As measured, ZrSi2 (Cmcm) has a volume of 16.79 Å³/atom (diffraction). We ran DFT-PBE on ZrSi2 (No. 70) and found that its cell volume per atom is 16.6 Å^3/atom.
When InAlAs2 (No. 160) is calculated with DFT-r2SCAN, the lattice constant a is 4.163 Å and the lattice parameter c is 20.43 Å.